Simulation summary

rMS-RPBEl run on WN (I4_1md) finished: cell volume per atom = 10 Å³ per atom [experiment: WN (P-6m2): volume 10.23 Å³/atom (diffraction)]
DFT-r2SCAN run on Rb2MoWCl12 (R-3m), +4.5% biaxial strain in the (0001) plane (remark: doubtful: the average over energy may be far from the value at the Fermi level itself, and can even change the other way) finished: near-Fermi-level density of states (DOS, window half-width ≈ 0.4 eV) = 0.467 states/eV per atom
DFT-PBEsol run on MnCo8 (I4/mmm) finished: formation energy per atom = 0.1 eV/atom
PET-OMat-S (machine-learned potential) run on Ba2SnBi2 (Cmc21) finished: bulk modulus K = 22 GPa
HLE17 run on C12H30I4N2 (C2/m), external pressure of 6 GPa finished: average electron effective mass = 1.90 m₀
DFT-PBEsol run on Rb2CuCl3 (I4/mmm) finished: bulk modulus K = 14 GPa
BEEF-vdW run on Pt5Cu2Al7 (Cmmm) finished: near-Fermi-level density of states (DOS, window half-width ≈ 0.4 eV) = 0.254 states/eV per atom
PET-OMat-S (machine-learned potential) run on MgTi2N (C2/m) (remark: doubtful; without LO-TO splitting) finished: highest phonon wavenumber at q = 0 (without LO–TO splitting) = 584 cm^-1
PET-OMat-S (machine-learned potential) run on Mn4Al3 (I4/mmm) finished: Voigt–Reuss–Hill shear modulus = 107.6 GPa, Hill Young's modulus E_H = 262.6 GPa, elastic stiffness c11 = 282.7 GPa, elastic stiffness c12 = 99.55 GPa, elastic stiffness c13 = 120.3 GPa, elastic stiffness c33 = 185.9 GPa
DFT-r2SCAN run on ZrPdCuIn (F-43m) finished: cell volume per atom = 17 Å³ per atom
DFT-HSE06 run on AgCuHgGeS4 (I-4), -1% uniaxial strain along [100] finished: length of lattice vector c = 11.05 Å, density = 5.505 g cm⁻³, mean nearest-neighbor separation = 2.328 Å, minimum distance from S to its nearest neighbors = 2.235 Å, longest center-to-vertex distance in the S coordination polyhedron = 2.581 Å, average Poisson strain = 0.392 %
HSEsol run on HfTi2Cr2N5 (R3m), R3m ordered phase, 10% dissimilar pairs (remark: not the ground state) finished: magnetic moment per atom = 0.5 μB per atom
r2SCAN+D3(BJ) run on C5H6IN3O2 (P212121), at 2 GPa finished: average electron effective mass = 3.69 m₀
PBEsol+SOC run on Ca2Cu5Al2 (P4/mmm) finished: computed band-gap energy = 0.0 eV
r2SCAN-L run on Nb2SiC (P63/mmc) finished: cell volume per atom = 14 Å³ per atom
DFT-r2SCAN run on In7N3Sb2As2 (P1), external pressure of 1 GPa finished: cell volume per atom = 23 Å³ per atom